{"compound": "TiCoBi", "space_group": "F-43m", "method": "DFT-LDA", "volume [Å3/atom]": 17}
{"compound": "In8As3Sb5", "space_group": "C222", "system": "uniaxial strain ∥ [100]: -2.4%", "method": "GGA-PBEsol", "volume [Å3/atom]": 25}
{"compound": "C12H4F4Br2O2", "space_group": "P-1", "method": "PET-MAD-S 1.6+D3(BJ) (machine-learned potential)", "volume [Å3/atom]": 13}
{"compound": "perfluoropentacene", "space_group": "C2/m", "system": "pressure: 4 GPa", "method": "optPBE-vdW", "calculated energy gap [eV]": 2.0, "measured": "C22F14 (P21/c): band gap = 2.5 eV (film, 10 nm)"}
{"compound": "BaCuPS4", "space_group": "I-4", "method": "DFT-LDA", "calculated energy gap [eV]": 2.1}
{"compound": "Ba3ZnP2O", "space_group": "P4/mmm", "system": "pressure: 3 GPa", "method": "HSE", "a [Å]": 4.445, "unit-cell parameter c [Å]": 10.34, "calculated density [g/cm^3]": 4.513, "⟨dNN⟩ [Å]": 2.471, "minimum distance from P to its nearest neighbors [Å]": 2.177, "d_max from P to its first coordination shell [Å]": 2.177}
{"compound": "SbSe2", "space_group": "C2/m", "system": "+1% equibiaxial strain in (001)", "method": "HSE06+D3", "calculated energy gap [eV]": 1.3}
{"compound": "C20H10N4S2", "space_group": "P-1", "system": "pressure: 2 GPa", "method": "B3LYP", "calculated lowest direct band-gap energy E_dir [eV]": 1.733}
{"compound": "TaIrP", "space_group": "Pnma", "method": "PET-MAD-S 1.6 (machine-learned potential)", "formation energy per atom [eV per atom]": -0.8}
{"compound": "TaMo3", "space_group": "Fm-3m", "method": "GGA-PBEsol", "elastic stiffness constant C44 [GPa]": 96.35, "Poisson's ratio νH in the Hill approximation": 0.310, "aggregate compressional wave velocity VP [km/s]": 5.841, "shear sound speed (polycrystalline) [km/s]": 3.067, "Debye temperature from elastic wave velocities [K]": 406.7}
{"compound": "CaZnCdWO6", "space_group": "R3", "method": "r²SCAN", "CBM effective mass [m_e]": 1.65}
{"compound": "Sr3Ni", "space_group": "P6322", "method": "HSE", "formation energy per atom [eV per atom]": 0.0}
{"compound": "NbPt2", "space_group": "Fd-3m", "method": "r²SCAN", "remark": "doubtful: two programs disagree under PBEsol", "elastic stiffness constant C11 [GPa]": 373.9, "Poisson's ratio νH in the Hill approximation": 0.298, "aggregate compressional wave velocity VP [km/s]": 5.108}
{"compound": "CuInSn2O6", "space_group": "R3", "system": "uniaxial strain ∥ [0001]: -4.5%", "method": "PET-OMat-S (machine-learned potential)", "strain energy per atom [meV atom⁻¹]": 8.604, "σ_uniaxial (tensile > 0) [GPa]": -4.587}
{"compound": "Pt2RhCo4Ni", "space_group": "P4/mmm", "method": "r²SCAN", "aggregate compressional wave velocity VP [km/s]": 5.143, "shear sound speed (polycrystalline) [km/s]": 2.746, "Debye temperature from elastic wave velocities [K]": 392.7}
{"compound": "Sr2Os4GeP3", "space_group": "Amm2", "method": "HSE", "remark": "doubtful: it includes the strain energy of another functional's geometry", "formation energy per atom [eV per atom]": -0.6}
{"compound": "MgPb2ZnTe4", "space_group": "P3m1", "method": "mTASK", "calculated lowest direct band-gap energy E_dir [eV]": 2.417}
{"compound": "Na2PdBr6", "space_group": "R-3", "method": "HSE06+D3(BJ)", "calculated energy gap [eV]": 1.7}
{"compound": "SrNiSO6", "space_group": "P312", "method": "MACE-MPA-0+D3(BJ) (machine-learned potential)", "elastic stiffness constant C44 [GPa]": 39.01, "Poisson's ratio νH in the Hill approximation": 0.296, "aggregate compressional wave velocity VP [km/s]": 6.590, "shear sound speed (polycrystalline) [km/s]": 3.545, "Debye temperature from elastic wave velocities [K]": 517.5}
{"compound": "Ag4HgGe2Te7", "space_group": "Cc", "method": "r²SCAN", "remark": "doubtful: the gap is so narrow that the bands may be inverted", "mh* (harmonic average over directions) [m_e]": 0.114}
{"compound": "CdHg2ZnS4", "space_group": "P3m1", "method": "r²SCAN", "remark": "without LO-TO splitting", "highest phonon wavenumber at q = 0 (without LO–TO splitting) [cm^-1]": 322}
{"compound": "PtMo2Se2Te4", "space_group": "P-6m2", "system": "+1% equibiaxial strain in (0001)", "method": "HSE", "DOS near EF (about ±0.2 eV) [states/eV per atom]": 0.242}
{"compound": "VFeIrNi", "space_group": "Pmmm", "system": "-0.5% biaxial strain in the (001) plane", "method": "optB86b-vdW", "remark": "doubtful", "DOS near EF (about ±0.2 eV) [states/eV per atom]": 0.679, "average vF [10⁵ m/s]": 3.142, "spin polarisation near the Fermi level [%]": -28.71, "largest local spin magnetic moment μ_spin [Bohr magnetons]": 1.892}
{"compound": "LaTaP2", "space_group": "R-3m", "method": "HSE", "remark": "doubtful: it includes the strain energy of another functional's geometry", "formation energy per atom [eV per atom]": -1.2}